First-principles data

Calculations on GeSb2Se4 (space group R-3m) with rev-vdW-DF2 yield an average volume per atom of 24.5 Å^3/atom.

With DFT-PBE, we obtain for RuNbN2 (space group P4/mmm, No. 123) an average volume per atom of 10.4 Å^3/atom.

Calculations on Nb2TaGeO8 (space group Pmm2) with PET-MAD-S 1.6 (machine-learned potential) yield an average volume per atom of 10.8 Å^3/atom.

Measurements on ScAlO3 (Pnma) find a volume of 9.30 Å³/atom (283 K, diffraction). With PET-OMat-S (machine-learned potential), we obtain for ScAlO3 (space group R3c, No. 161) an average volume per atom of 10.0 Å^3/atom.

With rigid-ion Morse (force field), we obtain for BaSrTi2O6 (space group P4/mmm) (-1.5% biaxial strain in the (001) plane) an average volume per atom of 12.3 Å^3/atom.

Calculations on MgSn3O4 (space group P4mm) (at 0.5 GPa) with rev-vdW-DF2 yield an average volume per atom of 17.5 Å^3/atom.

Calculations on CsW2O6 (space group Fd-3m, No. 227) (-3% equibiaxial strain in (001)) with PET-MAD-S 1.6 (machine-learned potential) yield an average volume per atom of 14.7 Å^3/atom.

Calculations on Ni6MoSi6 (space group P6/mmm, No. 191) (+1.2% equibiaxial strain in (0001)) with DFT-PBE yield an average volume per atom of 12.1 Å^3/atom.

Calculations on GeSiCSn (space group P3m1) with SevenNet-l3i5 (machine-learned potential) yield an average volume per atom of 18.5 Å^3/atom.

In the lab, unstrained WN (P-6m2) shows a volume of 10.23 Å³/atom (diffraction). With DFT-PBE, we obtain for delta-WN (+1% equibiaxial strain in (0001)) an average volume per atom of 10.5 Å^3/atom.

Calculations on NbSeTe (space group R3m, No. 160) with PBE+D3(BJ) yield an average volume per atom of 23.1 Å^3/atom.

With DFT-PBEsol, we obtain for ZnMn3O7 (space group R-3, No. 148) (-2% equibiaxial strain in (0001)) an average volume per atom of 10.4 Å^3/atom.

With MACE-MPA-0 (machine-learned potential), we obtain for Si3Sb4 (space group Fd-3m) an average volume per atom of 26.7 Å^3/atom.

Calculations on WMo3C4 (space group P63/mmc) (-1.2% biaxial strain in the (0001) plane) with DFT-PBEsol yield an average volume per atom of 10.1 Å^3/atom.

Calculations on Cu2FCl (space group P4/mmm, No. 123) (at 8 GPa) with PET-OMAD-S (machine-learned potential) yield an average volume per atom of 12.3 Å^3/atom.

Calculations on CuBiO2 (space group P3m1, No. 156) with MACE-MPA-0 (machine-learned potential) yield an average volume per atom of 16.4 Å^3/atom.

In experiments on W (Im-3m), the volume is 15.85 Å³/atom (298 K, diffraction). With GFN1-xTB (tight binding), we obtain for bcc W an average volume per atom of 17.1 Å^3/atom.

With PBE+D3(BJ), we obtain for BiGaSe2Te (space group R3m, No. 160) an average volume per atom of 26.6 Å^3/atom.

With MACE-MPA-0 (machine-learned potential), we obtain for Cd2SeTe (space group P3m1) an average volume per atom of 33.5 Å^3/atom.

In the lab, unstrained SrSi2 (I41/amd) shows a volume of 22.63 Å³/atom (diffraction). Calculations on β-SrSi2 (+0.75% equibiaxial strain in (001)) with PET-OMAD-S (machine-learned potential) yield an average volume per atom of 22.3 Å^3/atom.

Calculations on HfTiO4 (space group P-4m2, No. 115) (at 20 GPa) with DFT-PBE yield an average volume per atom of 9.7 Å^3/atom.

Experiment gives LaP (Fm-3m) a volume of 27.18 Å³/atom (diffraction). Calculations on B1 LaP with PET-OMAD-S (machine-learned potential) yield an average volume per atom of 26.9 Å^3/atom.

Experimentally, unstrained Mo3Pt (Pm-3n) has a volume of 15.50 Å³/atom (diffraction). Calculations on A15 Mo3Pt (space group Pm-3n) (+2% biaxial strain in the (111) plane) with EAM (force field) yield an average volume per atom of 16.3 Å^3/atom.

Calculations on Cu2GaAlO4 (space group P-3m1, No. 164) with DFT-PBE yield an average volume per atom of 11.0 Å^3/atom.